Calculated properties

formula; space group; case; method; result; experiment
BaRu4Sb12; Im-3; no spin; r2SCAN meta-GGA; "theoretical density 8.06 g cm⁻³; E_coh 3.79 eV/atom; total density of states (TDOS) at EF 0.377 per eV per atom"; -
ScAgSn; F-43m; -; r2SCAN meta-GGA; "theoretical density 6.21 g cm⁻³; E_coh 3.70 eV/atom"; -
MgFe3O6; R3, no. 146; -; r2SCAN+U; average volume per atom 10.1 Å³ per atom; -
wolframite InTaO4; P2/c, no. 13; -; r2SCAN meta-GGA; magnetic moment per atom 0.00 μB per atom; -
LiCoAsO4; P2_1/c, no. 14; -; HSE06 hybrid DFT; average volume per atom 10.9 Å³ per atom; -
CsCd2PCl2; P-4m2, no. 115; -; r2SCAN meta-GGA; enthalpy of formation -1.15 eV/atom; -
KAuF4; I4/mcm, no. 140; -; r2SCAN meta-GGA; average volume per atom 17.0 Å³ per atom; volume = 17.01 Å³/atom (diffraction)
CuMn2InTe4; I-42m; -; HSE06 hybrid DFT; theoretical energy gap 1.84 eV; -
HoRu3B2; P6/mmm, no. 191; -; DFT (PBE); "theoretical density 10.29 g cm⁻³; E_hull (compound itself excluded from the hull) -8 meV/atom; total density of states (TDOS) at EF 0.61 per eV per atom"; -
LaAl3C3; P63/mmc; -; r2SCAN+D3; average volume per atom 13.3 Å³ per atom; -
KTi2F7; P2/m, no. 10; -; a test of r2SCAN+U's magnetic order (no splitting calculated); HSE06-calculated average altermagnetic (AM) splitting of opposite-spin bands 0.000 eV; -
Cu2SnS3; Cc, no. 9; -; r2SCAN+rVV10; "theoretical density 4.80 g cm⁻³; E_hull (compound itself excluded from the hull) 21 meV/atom; E_coh 3.92 eV/atom"; density = 4.708 g/cm³ (monoclinic, single crystal, X-ray density)